Simulation summary

| crystal | symmetry | case | functional | remark | result | experiment |
|---|---|---|---|---|---|---|
| BaPbHgO2Br2 | Cm | - | evGW@r2SCAN | - | calculated minimum direct energy gap 4.684 eV | - |
| Pb4Se3Te | R3m | - | PBEsol | - | formation enthalpy -0.27 eV per atom | - |
| AlTeS | P21/c | on the lattice of InTeS | LDA | - | density of states within about 0.4 eV of the Fermi energy 0.218 states/eV per atom | - |
| KBa2O6I | R-3 | +1.6% uniaxial strain along [11-20], other dimensions held | SevenNet-l3i5 (machine-learned potential) | - | E(ε) − E(0) 1.131 meV per atom; stress along the uniaxial loading direction (positive for tension) 1.323 GPa | - |
| In8As3Sb5 | C222 | under uniaxial strain of -2.4% in the [100] direction | PBEsol | - | density of states within about 0.4 eV of the Fermi energy 0.431 states/eV per atom; stress along the uniaxial loading direction (positive for tension) -1.357 GPa | - |
| La2OSeF2 | R-3m | at 16 GPa | r2SCAN | - | calculated minimum direct energy gap 3.603 eV | - |
| O1-NiO2 | - | +3.38% shear deformation between [11-20] and [1-100] | HSE06+D3 | doubtful | electron effective mass 0.85 m_e | - |
| C4H8N2O3 | P21 | at a pressure of 2 GPa | MACE-MPA-0+D3(BJ) (machine-learned potential) | - | cell volume per atom 7.7 Å^3/atom | C4H8N2O3 (P21) at ambient pressure: volume = 8.03 Å³/atom (90 K, diffraction) |
| Fe2CoPt3Ni2 | R3m | - | PET-OMat-S (machine-learned potential) | - | lowest optical phonon frequency at Γ (imaginary shown as negative) 35.12 cm-1 | - |
| GaAl4Sb2As3 | I-4m2 | - | r2SCAN | - | mh* (harmonic average over directions) 0.226 m_e; polycrystalline shear modulus in the Voigt-Reuss-Hill approximation 39.78 GPa; E_VRH 99.58 GPa; elastic tensor component C11 128.2 GPa; elastic tensor component C12 25.39 GPa | - |
| AsTaO4 | P-4m2 | - | r2SCAN | - | electron effective mass 0.51 m_e | - |
| Pb3HgS2Se2 | R3m | - | r2SCAN | - | mh* (harmonic average over directions) 0.703 m_e | - |
| TiMo2TaSi4 | Pmm2 | - | SevenNet-0 (machine-learned potential) | - | polycrystalline shear modulus in the Voigt-Reuss-Hill approximation 52.61 GPa; E_VRH 146.3 GPa; Poisson's ratio from the Hill-averaged bulk and shear moduli 0.391; polycrystalline longitudinal sound velocity 6.391 km s⁻¹; speed of sound (shear waves, polycrystal) 2.709 km s⁻¹; Debye temperature (elastic) 366.2 K | - |
| CdScPS | R3m | same cell size and shape as CdInPS | OFR2 | - | calculated band gap 1.98 eV | - |
| TiB12 | Fm-3m | - | PBEsol+DMFT | - | largest long-lived d-shell local moment in the paramagnetic state 0.106 μB; largest instantaneous d-shell magnetic moment 1.520 μB; quasiparticle mass renormalisation 1.116 | - |
| LiHgPS4 | I-4 | - | r2SCAN | - | mh* (harmonic average over directions) 1.002 m_e | - |
| Sc3Rh2Pt | P4/mmm | -1% biaxial strain in the (001) plane | PBEsol | - | calculated band gap 0.00 eV | - |
| BaNbP2O8 | P-3m1 | +3.38% shear deformation between [0001] and [1-100] | LDA | doubtful: a missing or small moment may come from starting with too little spin, or none | density of states within about 0.4 eV of the Fermi energy 0.366 states/eV per atom | - |
| ICl3 | P-1 | at a pressure of 1.5 GPa | rev-vdW-DF2 | - | cell volume per atom 27.1 Å^3/atom | ICl3 (P-1) at ambient pressure: volume = 30.47 Å³/atom (diffraction) |
| Ga2B3NP4 | R3m | - | HSE06 | - | calculated band gap 0.00 eV | - |
| In7GaTe3Se5 | P3m1 | +1.5% biaxial strain parallel to (0001) | HSE06+D3 | - | a-axis lattice constant 4.166 Å; unit-cell edge length c 34.60 Å; mass density 5.273 g/cm3; average distance from each atom to its closest neighbor 2.706 Å; smallest first-neighbour distance of gallium 2.595 Å; longest center-to-vertex distance in the Ga coordination polyhedron 2.636 Å | - |
| LaCuCdAs2 | P3m1 | - | LDA (VWN) | doubtful: the gap is so narrow that the bands may be crossed or inverted | calculated band gap 0.10 eV | - |
| beta-PbO | Pbcm | +3.6% biaxial strain in the (100) plane | r2SCAN+rVV10 | - | electron effective mass 0.36 m_e | - |
| Al3GaS4F4 | P3m1 | - | HSE06+D3 | - | calculated minimum direct energy gap 5.101 eV; mh* (harmonic average over directions) 2.036 m_e; polycrystalline shear modulus in the Voigt-Reuss-Hill approximation 17.24 GPa; E_VRH 42.92 GPa; elastic tensor component C11 105.3 GPa; elastic tensor component C12 36.17 GPa | - |
| Co2PtNi | Amm2 | -1.5% biaxial strain parallel to (100) | EAM (force field) | - | E(ε) − E(0) 5.685 meV per atom; ⟨σ∥⟩ (tension positive) -5.393 GPa | - |
| Ga6Al2N5Sb3 | R3m | - | PBEsol | - | density of states within about 0.4 eV of the Fermi energy 0.165 states/eV per atom | - |
| MgCe2FeO6 | C2/m | at a pressure of 6 GPa | PET-OMat-S (machine-learned potential) | - | cell volume per atom 11.6 Å^3/atom | - |
| ScCr2AlO6 | R3 | under uniaxial strain of +1.6% in the [0001] direction | PBEsol | - | maximum spin magnetic moment on a single atom 2.805 μB; MAE per atom (> 0 for easy axis) -0.003 meV per atom; MAE per unit volume (positive for easy-axis anisotropy) -0.053 MJ/m³; orbital moment m_orb of the most strongly magnetic element -0.028 μB; E(ε) − E(0) 1.705 meV per atom; stress along the uniaxial loading direction (positive for tension) 3.760 GPa | - |
| Co4SiGe | Pmc21 | same cell size and shape as Ru4SiGe | HSEsol | - | magnetization M 1.00 μB/atom | - |
| MoRuCo | P63/mmc | - | PBEsol | - | cell volume per atom 12.8 Å^3/atom | - |
| CsIBr | Cm | Cm ordering, 25% unlike pairs | HISS | doubtful: it includes the strain energy of another functional's geometry | total energy minus that of the Cm configuration in which 100% of pairs are unlike 23.04 meV per atom | - |
| Sc4P3Bi | Pm-3m | on the lattice of Y4P3Bi | r2SCAN | - | polycrystalline shear modulus in the Voigt-Reuss-Hill approximation 35.79 GPa; E_VRH 82.61 GPa; elastic tensor component C11 78.47 GPa; elastic tensor component C12 20.44 GPa; elastic tensor component C44 41.19 GPa; Poisson's ratio from the Hill-averaged bulk and shear moduli 0.154 | - |